When FeIn3 (P42/mnm) is calculated with r2SCAN+rVV10, the largest atomic moment is 2.32 μB, the magnetisation is 0.27 T, the size of the spin polarisation at Fermi level is 95 % and the lead of parallel spins over the best other order is 25 meV per magnetic atom. When a neutral vacancy on the La sublattice in intermetallic La₃RuTl (P6₃/m) (La-rich conditions) is calculated with r2SCAN, the formation energy is 2.25 eV. When intermetallic YZrSn (P4/nmm) is calculated with r2SCAN, the shear modulus is 39 GPa and the Young's modulus is 99 GPa. We ran r2SCAN on the (10-14) surface of Sr2SeS (R-3m) and found that its surface energy is 0.43 J/m². We ran HSE06 on ordered Ca₆Sn₀.₁₂₅Ge₀.₈₇₅O₈ (Fm-3m) and found that its theoretical band gap is 4.42 eV. When CsY₂CuS₄ (cesium yttrium copper sulfide) (Cmcm) is calculated with r2SCAN, the shear modulus is 34 GPa and the Young's modulus is 85 GPa. We ran r2SCAN on intermetallic Mg₂Ga (P-62c) and found that its formation energy is -0.15 eV per atom. Experiment gives Mg2Ga (P-62c) a formation enthalpy of -27.2 kJ/mol, or -0.0941 eV/atom (derived from measured fusion and liquid mixing enthalpies, fusion and mixing calorimetry). When Ag₃TaS₄ (silver tantalum sulfide) (P-43m) is calculated with DD-r2SCANH with spin-orbit coupling, the excess of the least direct gap over the band gap by DD-r2SCANH is 0.56 eV. When BaMg₂Ga₂N₄ (barium magnesium gallium nitride) (Cm) is calculated with PBEsol ΔSCF, scaled to measurement, the estimated energy of Ce³⁺'s lowest 4f-5d absorption is 2.57 eV. When CaCu₂O₄ (calcium copper oxide) (I4₁/a) is calculated with r2SCAN, the formation energy is -1.50 eV per atom. We ran the study of doping limits (r2SCAN+rVV10, against HSE06's band edges) on Ga₂TeS₂ (I4₁md) and found that its n-type doping limit below the conduction-band bottom is 0.41 eV, its p-type doping limit above the valence-band top is 0.09 eV and its lower doping limit is 0.09 eV. We ran r2SCAN on intermetallic La₂Rh₃Bi₂ (I2₁3) and found that its theoretical band gap is 0.00 eV. We ran r2SCAN on a (101) slab of Ce₃B₂N₄ (Immm) and found that its surface energy is 1.47 J/m². When a (010) slab of NaV₂O₄ (sodium vanadium oxide) (Pmmn) is calculated with r2SCAN+U, the adsorption energy of H2O on a metal or metalloid ion is -1.10 eV, the adsorption energy of CO on a metal or metalloid ion is -0.35 eV and the adsorption energy of CO on a metal or metalloid ion less that of H2O is 0.75 eV. We ran r2SCAN on intermetallic FeNi₁₂Sn₃ (P4/mmm) and found that its shear modulus is 91 GPa and its Young's modulus is 234 GPa. When a (112) slab of MoMn₂B₄ (molybdenum manganese boride) (Immm) is calculated with r2SCAN (remark: on (112), nearest to B and Mn), the barrier to splitting adsorbed H2 in r2SCAN is 0.37 eV, the barrier to splitting gaseous H2 in r2SCAN is 0.244 eV and the transition-state energy for splitting H2 in r2SCAN is 0.24 eV. We ran r2SCANh on CdZn4Te5 (I-4) and found that its formation energy is -0.62 eV per atom. When La4SiO2 (R-3m) is calculated with r2SCAN, the theoretical band gap is 0.00 eV. When the (110) surface of Rb2HgSnTe4 (I-42m) is calculated with the study of adsorption in HSE06 (starting from r2SCAN+rVV10's structures), the adsorption energy of CO by HSE06 is -0.12 eV. We ran r2SCAN+rVV10 on In₃Se₂S₂ (R-3m) and found that its volume is 23.7 Å³ per atom. When TbMn6Ge6 (P6/mmm) is calculated with r2SCAN, the volume is 14.6 Å³ per atom. We ran r2SCAN on a (112) slab of intermetallic YNiGa₂ (Cmcm) (non-spin-polarized) and found that its work function is 3.91 eV. We ran r2SCAN on MgHgSe2 (I-42d) and found that its density is 5.71 g/cm³, its energy above competing phases is 17 meV/atom and its cohesive energy is 2.66 eV/atom. When an interstitial Sb atom in sphalerite-type cadmium selenide is calculated with r2SCAN, against HSE06's band edges, the defect's donor level, below the conduction-band bottom is 0.43 eV and the defect's deepest level, from the nearer band edge is 0.70 eV. When a (100) slab of BeZnSi₂P₄ (I-4) is calculated with r2SCAN, the surface energy is 1.12 J/m². We ran r2SCANh on ordered Sn₃Ge₀.₈₇₅Si₀.₁₂₅O₅ (P1) and found that its formation energy is -1.50 eV per atom. When intermetallic Ba₆Mg₇ (R-3m) is calculated with r2SCAN, the volume is 39.0 Å³ per atom. When ScZr₃O (scandium zirconium oxide) (Pm-3m) is calculated with the RPA on formation and cohesion (on r2SCAN's orbitals) (remark: from hcp Zr), the formation energy by the RPA is -1.14 eV per atom. We ran the study of doping limits (r2SCAN, against HSE06's band edges) on LaVN3 (P1) and found that its p-type doping limit above the valence-band top is 1.10 eV. When lanthanum orthoantimonate (LaSbO₄) (P2₁/c) is calculated with r2SCAN, the theoretical band gap is 3.00 eV. We ran r2SCAN on a neutral Ni vacancy in NaLaNi (P-3m1) and found that its change of the net moment by a vacancy is 0.02 μB. We ran r2SCANh on LiZn₁₄Ge₁₆AsO₄₈ (R3) (non-spin-polarized) and found that its density is 6.17 g/cm³.